First-principles data

LiIn (space group Fd-3m), on the lattice of LiCd
functional: PET-OMAD-S (machine-learned potential)
remark: without LO-TO splitting
highest Γ-point phonon frequency: 313 1/cm

InAlN2 (space group P3m1), on the lattice of InGaN2
functional: SevenNet-0 (machine-learned potential)
remark: without LO-TO splitting
highest Γ-point phonon frequency: 718 1/cm

wurtzite cadmium sulfide (space group P6₃mc), +2% biaxial strain in the (0001) plane
functional: DFT (LDA)
remark: without LO-TO splitting
highest Γ-point phonon frequency: 310 1/cm
expt.: CdS (F-43m): highest zone-centre phonon = 246 cm⁻¹ (film, 4.1 nm, 100 K, in situ resonant Raman)

germanium dioxide (space group I4₁/amd)
functional: DFT-PBE
remark: without LO-TO splitting
highest Γ-point phonon frequency: 778 1/cm
expt.: GeO2 (rutile-type, P42/mnm): highest zone-centre phonon = 873 cm⁻¹ (300 K, micro-Raman spectroscopy)